Calculated properties

formula, symmetry, case, method, cell volume per atom [Å³ per atom], expt.
monoclinic NaLa2TaO6, P2_1/c, -, PET-MAD-S 1.6 (machine-learned potential), 14, -
HBr phase III, Cmc2_1, pressurized to 1 GPa, rVV10, 20, HBr (Cmc21) at ambient pressure: volume 23.36 Å³/atom (diffraction)
orthorhombic HfSnO4, Cmmm, 1/1 superlattice, PET-OMat-S (machine-learned potential), 13, -
orthorhombic ordered InP0.25As0.5Sb0.25, Pmm2, -, PBEsol, 29, -
TiRuAl2, F-43m, +2.4% biaxial strain in the (001) plane, r2SCAN, 15, -
triclinic PN2Br5, P1, -, HSE06+D3(BJ), 31, -
cubic TaAlAg4, F-43m, -, MACE-MPA-0 (machine-learned potential), 18, -
tetragonal Hf3TaCN3, P4/mmm, -, PBEsol, 11, -
MnSnS4, P2/m, -, rVV10, 21, -
orthorhombic PtAg2Cu, Cmmm, -, r2SCAN, 15, -
LaAlO3, Imma, -, HSE06, 11, LaAlO3 (Pm-3m): volume 11.11 Å³/atom (diffraction)
rhombohedral Sr3Ta2O8, R-3m, -, r2SCAN, 16, -